{"formula": "Tl4Zr3O12", "sg": "P-1, No. 2", "xc": "r2SCAN", "magnetization M [μB per atom]": 0.00}
{"formula": "Sc15Hf6Hg4Cd2B36", "sg": "C2/m, No. 12", "xc": "r²SCANh", "magnetization M [μB per atom]": 0.00}
{"formula": "Ta3W5Mo4 (40-1) surface", "sg": "C2/m, No. 12", "xc": "r2SCAN", "surface energy per unit area [J/m²]": 3.26}
{"formula": "Cs2HfI4Br2", "sg": "C2/m, No. 12", "xc": "r²SCAN+rVV10", "formation enthalpy [eV atom⁻¹]": -1.61}
{"formula": "K2Cd2AsI3", "sg": "P-4m2, No. 115", "xc": "r²SCAN+rVV10", "shear modulus of elasticity [GPa]": 7, "Young's modulus E [GPa]": 18}
{"formula": "SrSnSe2", "sg": "R-3m, No. 166", "xc": "r²SCAN+rVV10", "mass per unit volume [g/cm^3]": 5.19, "decomposition energy ΔE_d (compound minus competing phases) [meV atom⁻¹]": 73, "cohesive energy E_c [eV atom⁻¹]": 4.05}
{"formula": "TiGe3O6", "sg": "R3, No. 146", "case": "pH: 7", "xc": "a Pourbaix diagram (r²SCAN, with tabulated energies of ions and oxides)", "ΔG_pbx (pH 7, 1.23 V) [eV atom⁻¹]": 0.65, "fraction of non-O, non-H atoms dissolved or released as gas at pH 7 and 1.23 V [%]": 75, "volume of oxygen-bearing solid decomposition products relative to the original volume at 1.23 V and pH 7": 0.2}
{"formula": "Ba3Ta6Si4O26", "sg": "P-62m", "experiment": "volume 13.98 Å³/atom (diffraction)", "xc": "r2SCAN", "mean atomic volume [A^3/atom]": 14.0}